CrMnIrNi intermetallic (Pmmm) / PBEsol+DMFT (remark: not the ground state) / largest lasting moment of a d shell in the paramagnet 1.280 μB / largest instantaneous moment of a d shell 2.382 μB / mass enhancement of the quasiparticles 2.039
Mg2CoCuO6 (magnesium cobalt copper oxide) (R3) / DFT (PBEsol) / net magnetic moment 0.10 μB per atom
Zr2Mo3WO16 (P1) / HSEsol / calculated band gap 4.38 eV
InSc4N5 (I4/m), +0.75% biaxial strain in the (001) plane / r2SCAN meta-GGA / strain normal to the (001) plane -0.487 %
CoPTe (P2_13) / r2SCAN meta-GGA (remark: doubtful) / bulk modulus 116 GPa
La4ZnAg2In (R-3m) / r2SCAN meta-GGA / density 6.965 g/cm³ / mean distance to the nearest neighbour 3.248 Å / lattice constant a 5.441 Å / lattice constant c 26.55 Å / mean distance from the Zn site to its 8 nearest neighbours 3.256 Å
N (Cmcm) / PBEsol+D3(BJ) / calculated band gap 7.20 eV [measured: N2 (Pa-3): optical gap 8.5 eV (film, 6 K, VUV absorption)]
SnWS2Se2 (R3m) / r²SCAN+rVV10 / density of states within about 0.2 eV of the Fermi level 0.145 states/eV per atom
Y2Si2O7 (Fd-3m), -0.5% [110] uniaxial strain / PET-MAD-S 1.6 (machine-learned potential) / energy relative to the unstrained cell 0.273 meV/atom / uniaxial stress, positive in tension -1.784 GPa
BaNi2Zn3 intermetallic (Cmcm), shear strain of +1.12% between the [001] and [010] directions / r2SCAN meta-GGA / calculated band gap 0.00 eV
V3Sb2 (vanadium antimonide) (R-3m) / r2SCAN meta-GGA / formation energy -0.21 eV per atom
Ca3Sc3Si2TaO14 (P321) / HSE06 hybrid DFT (remark: doubtful) / hole mass (harmonic mean over directions) 4.160 m_e